When protoenstatite (MgSiO3) (+1.2% isotropic strain within the (001) plane) is calculated with LDA, the energy difference ΔE with respect to the unstrained lattice is 2.119 meV per atom and the average in-plane stress (tensile positive) is 2.984 GPa. When ordered SnZr0.5Ti0.5O3 in P4mm, #99 is calculated with RPBE (remark: doubtful: it includes the strain energy of another functional's geometry), the relative energy E_rel (reference: P4/mmm structure) is -109.9 meV per atom. We ran PET-MAD-S 1.6 (machine-learned potential) on ilmenite-type SnCdO3 (+3% isotropic strain within the (11-20) plane) and found that its energy difference ΔE with respect to the unstrained lattice is 14.90 meV per atom and its average in-plane stress (tensile positive) is 5.919 GPa. When VOF3 in Pnc2, #30 is calculated with PET-OMat-S+D3(BJ) (machine-learned potential), the average volume per atom is 13.7 Å³ per atom. As measured, VOF3 (P21/c) has a volume of 13.02 Å³/atom (183 K, diffraction).